rhombohedral SbI3 (R-3): calculated and measured properties

Lattice constant c: calculated: LAK 22.12 Å; PBE 23.18 Å; HSE06+D3 20.18 Å; MS2 21.7 Å; SCAN 21.25 Å; PBE0 22.74 Å; r2SCAN 21.49 Å; r²SCAN-L 21.53 Å; r²SCAN+rVV10 20.7 Å; BEEF-vdW 22.39 Å; HSE06 22.57 Å; r²SCAN+D3(BJ) 20.81 Å; LDA 19.88 Å; PBEsol 20.66 Å | lab: 20.89 Å (BiI3 type); 20.966 Å (rhombohedral, 300 K, hexagonal setting, synchrotron powder XRD); 20.9 Å (BiI3 type); 20.93 Å (trigonal (red), AsI3 type, 298 K, X-ray powder diffraction)
Electronic dielectric constant: calculated: r²SCAN and r²SCAN+rVV10 6.79; r2SCAN 6.72; r²SCAN shifted to the HSE06 gap + spin-orbit coupling 8.05; HSE06 6.62; PBE+D3(BJ) 7.581; r²SCAN+rVV10 shifted to the HSE06 gap 7.83; an independent-particle absorption spectrum (r²SCAN, shifted to HSE06's gap), by independent particles 7.96 | lab: 4.4 (along c); 5.3 (in the basal plane)
Formation energy: calculated: vdW-DF2 -0.346 eV/atom; r2SCAN -0.391 eV/atom; HSE06 -0.38 eV/atom; OFR2 -0.343 eV/atom; r²SCAN+rVV10, corrected for spin-orbit coupling -0.352 eV/atom; LDA -0.316 eV/atom; rev-vdW-DF2 -0.33 eV/atom; PBE -0.364 eV/atom; r²SCAN0 -0.395 eV/atom; optB86b-vdW -0.33 eV/atom; BEEF-vdW -0.365 eV/atom; PBEsol -0.335 eV/atom; PBE0 -0.386 eV/atom; BEEF-vdW, with its ensemble's spread -0.365 eV/atom | lab: -100.4 kJ/mol, or -0.2601 eV/atom (formation enthalpy, 298 K); -100.5 kJ/mol, or -0.2604 eV/atom (formation enthalpy, 298 K); -23 kcal/mol, or -0.249 eV/atom (formation enthalpy, BiI3 type, 298 K); -100 kJ/mol, or -0.259 eV/atom (formation enthalpy, BiI3 type)
Cohesive energy: calculated: diffusion Monte Carlo on cohesion (with LDA's fixed nodes) 1.96 eV/atom; r²SCAN+rVV10 2.16 eV/atom; AFQMC, on the r²SCAN+rVV10 structure 2.13 eV/atom; r2SCAN 1.95 eV/atom; the RPA on formation and cohesion (on r²SCAN's orbitals) 1.9 eV/atom; diffusion Monte Carlo, on the r²SCAN+rVV10 structure 1.96 eV/atom; RPA, on the r²SCAN+rVV10 structure 1.9 eV/atom | lab: 1.73 eV per atom (heats of formation)